r2SCAN meta-GGA run on VCrGe2 (P2_1), NSP calculation finished: V/N = 13.6 Å^3/atom
r2SCAN meta-GGA run on Ca3RuCu2 (Cmcm) finished: V/N = 23.3 Å^3/atom
HSE06 hybrid DFT run on W5O2N6 (P6_3/mmc) finished: V/N = 10.8 Å^3/atom
r2SCAN+U+rVV10 run on Sr4Mn2NCl9 (P-42_1m) finished: V/N = 25.5 Å^3/atom
r2SCAN meta-GGA run on BeH(BH4) (I-4) finished: V/N = 9.6 Å^3/atom
r2SCAN meta-GGA run on Cd2InSbTe2 (Imm2) finished: V/N = 35.4 Å^3/atom
r2SCAN meta-GGA run on AgCu2AsS4 (I-42m) finished: V/N = 19.4 Å^3/atom
r2SCAN meta-GGA run on BiGaO3 (Pm) finished: V/N = 13.0 Å^3/atom
r2SCAN+rVV10 run on ZrSbAs (P4/mmm) finished: V/N = 23.8 Å^3/atom
r2SCAN+U run on Mn3MoO6 (R3) finished: V/N = 11.4 Å^3/atom
r2SCAN meta-GGA run on Ti3Cr3GaGe2 (Pnma) finished: V/N = 15.2 Å^3/atom
r2SCANh run on sinoite (disilicon dinitride oxide) finished: V/N = 11.8 Å^3/atom; vs experiment: volume = 11.76 Å³/atom (diffraction)